{"compound": "Ti6BSn2", "space_group": "P-62m", "method": "DFT (PBE)", "calculated electronic band gap [eV]": 0.00}
{"compound": "WNbAl6", "space_group": "C2/m", "method": "DFT (LDA)", "electronic DOS in a window of about ±0.2 eV centered on the Fermi energy [states/eV per atom]": 0.419}
{"compound": "LiAuTa2O6", "space_group": "R3", "method": "WC", "remark": "doubtful", "m_e* [m₀]": 2.06}
{"compound": "aluminium oxide", "space_group": "R-3", "system": "+1% [0001] uniaxial strain", "method": "DFT (PBEsol)", "m_e* [m₀]": 0.39}
{"compound": "zinc silicon nitride", "space_group": "P3m1", "method": "SevenNet-l3i5 (machine-learned potential)", "volume [Å³ per atom]": 10.8}
{"compound": "ordered GaAs0.4Sb0.6", "space_group": "R3m", "system": "+3% [0001] uniaxial strain", "method": "DFT (PBE)", "total energy per atom referenced to zero strain [meV atom⁻¹]": 6.895, "longitudinal stress in uniaxial tension (+) or compression (−) [GPa]": 2.738}
{"compound": "Bi2RuFeO6", "space_group": "R3", "system": "+3% biaxial strain in the (0001) plane", "method": "DFT (PBEsol)", "magnetic moment per atom [μB/atom]": 0.38}
{"compound": "stannite Cu2CdSnSe4", "space_group": "I-42m", "system": "+3% uniaxial strain along [110]", "method": "DFT (PBEsol)", "volume [Å³ per atom]": 24.3, "experiment": "unstrained Cu2CdSnSe4 (I-42m): volume 24.26 Å³/atom (diffraction)"}
{"compound": "Cu2NF", "space_group": "P-4m2", "system": "P = 10 GPa", "method": "DFT (r2SCAN)", "a [angstrom]": 2.786, "c-axis lattice parameter [angstrom]": 5.535, "mass density [g/cm³]": 6.187, "mean nearest-neighbour distance [angstrom]": 1.904, "shortest F–X distance (X in the first shell) [angstrom]": 2.094, "maximum first-shell bond length around fluorine [angstrom]": 2.094}
{"compound": "GaAlPSb", "space_group": "Pmm2", "method": "DFT (PBE)", "remark": "without LO-TO splitting", "maximum zone-center phonon frequency (no LO-TO splitting) [1/cm]": 378}
{"compound": "hcp Al", "space_group": "P63/mmc", "method": "SevenNet-0 (machine-learned potential)", "remark": "without LO-TO splitting", "maximum zone-center phonon frequency (no LO-TO splitting) [1/cm]": 230}
{"compound": "In4P2NSb", "space_group": "R3m", "method": "MACE-MPA-0 (machine-learned potential)", "incompressibility [GPa]": 61}
{"compound": "ordered W0.5Mo0.5N", "space_group": "Pmm2", "system": "-1.5% [001] uniaxial strain, lateral dimensions fixed", "method": "DFT (PBE)", "electronic DOS in a window of about ±0.2 eV centered on the Fermi energy [states/eV per atom]": 0.522, "average v_F [10⁵ m/s]": 5.462, "total energy per atom referenced to zero strain [meV atom⁻¹]": 4.642, "longitudinal stress in uniaxial tension (+) or compression (−) [GPa]": -9.591}
{"compound": "GeSc2Sb2Te7", "space_group": "P3m1", "method": "rVV10", "single-crystal elastic constant C13 [GPa]": 23.19, "single-crystal elastic constant C33 [GPa]": 56.41, "single-crystal elastic constant C44 [GPa]": 24.47}
{"compound": "ScGaO3", "space_group": "R32", "system": "at 4 GPa", "method": "DFT (PBE)", "(V − V_0)/V_0 [%]": -2.082}
{"compound": "monoclinic ZrO2", "space_group": "P21/c", "system": "-1.5% biaxial strain in the (010) plane", "method": "DFT (PBE)", "remark": "doubtful", "hole conductivity effective mass (directional harmonic mean) [m₀]": 3.528}
{"compound": "ordered Ge0.5Si1.5C3", "space_group": "R3m", "system": "P = 4 GPa", "method": "GFN1-xTB (tight binding)", "volume [Å³ per atom]": 10.3}
{"compound": "ZrV4C3", "space_group": "P6_3/mmc", "system": "P = 5 GPa", "method": "DFT (PBEsol)", "calculated electronic band gap [eV]": 0.00}
{"compound": "phosphorus", "space_group": "Cmce", "system": "P = 2 GPa", "method": "optB86b-vdW", "electronic DOS in a window of about ±0.2 eV centered on the Fermi energy [states/eV per atom]": 0.041}
{"compound": "HfZrTi2NbN5", "space_group": "Imm2", "system": "-1% [010] uniaxial strain", "method": "DFT (r2SCAN)", "a [angstrom]": 3.127, "b [angstrom]": 4.378, "c-axis lattice parameter [angstrom]": 15.61, "mass density [g/cm³]": 8.213, "mean nearest-neighbour distance [angstrom]": 2.174, "shortest Hf–X distance (X in the first shell) [angstrom]": 2.173}
{"compound": "YSc2InN4", "space_group": "I4/mmm", "method": "GW (G0W0 from PBE)", "calculated smallest valence-to-conduction band gap at the same k-point [eV]": 1.591}
{"compound": "ordered W0.5Mo0.5Si2", "space_group": "P2", "system": "(001) biaxial strain, ε = +1%", "method": "DFT (PBEsol)", "a [angstrom]": 4.626, "b [angstrom]": 6.660, "c-axis lattice parameter [angstrom]": 7.896, "mass density [g/cm³]": 8.030, "mean nearest-neighbour distance [angstrom]": 2.575, "shortest Si–X distance (X in the first shell) [angstrom]": 2.565}
{"compound": "ordered Ge0.5Si0.5O2", "space_group": "I-4", "system": "(001) biaxial strain, ε = -3%", "method": "rigid-ion Morse (force field)", "average in-plane normal stress (+ tensile, − compressive) [GPa]": -1.853}
{"compound": "ordered Sn0.25Si0.75C", "space_group": "P-43m", "method": "MACE-MPA-0 (machine-learned potential)", "incompressibility [GPa]": 175}
{"compound": "RuCo2Ni3Si3", "space_group": "Amm2", "system": "lattice parameters set to RuPd2Ni3Si3 values", "method": "DFT (PBE)", "magnetic moment per atom [μB/atom]": 0.20}
{"compound": "PtAg3", "space_group": "Pm-3m", "system": "(001) biaxial strain, ε = +2.25%", "method": "EAM (force field)", "remark": "without LO-TO splitting", "maximum zone-center phonon frequency (no LO-TO splitting) [1/cm]": 190}
{"compound": "ordered Hf0.5Zr0.5O2", "space_group": "I4_1/a", "method": "DFT (PBEsol)", "energy difference ΔE with respect to the R-3m phase [meV atom⁻¹]": -20.88}
{"compound": "RuCuAl4", "space_group": "P4/nmm", "system": "(001) biaxial strain, ε = -2%", "method": "DFT (r2SCAN)", "volume [Å³ per atom]": 16.0}
{"compound": "cadmium(II) sulfide", "space_group": "P3_121", "method": "PET-OMAD-S (machine-learned potential)", "volume [Å³ per atom]": 21.9, "experiment": "CdS (F-43m): volume 24.81 Å³/atom (diffraction)"}
{"compound": "AuHgPbP2", "space_group": "Cm", "system": "-2.4% [001] uniaxial strain", "method": "DFT (PBEsol)", "a [angstrom]": 11.40, "b [angstrom]": 3.234, "c-axis lattice parameter [angstrom]": 12.25, "mass density [g/cm³]": 10.16, "mean nearest-neighbour distance [angstrom]": 2.475, "shortest Pb–X distance (X in the first shell) [angstrom]": 2.911}
{"compound": "Ni3S2", "space_group": "R32", "method": "MACE-MPA-0 (machine-learned potential)", "remark": "without LO-TO splitting", "maximum zone-center phonon frequency (no LO-TO splitting) [1/cm]": 275, "experiment": "highest zone-centre phonon 351 cm⁻¹ (Raman)"}
{"compound": "rubidium tantalate", "space_group": "Amm2", "method": "DFT (PBE)", "E_f [eV atom⁻¹]": -2.58}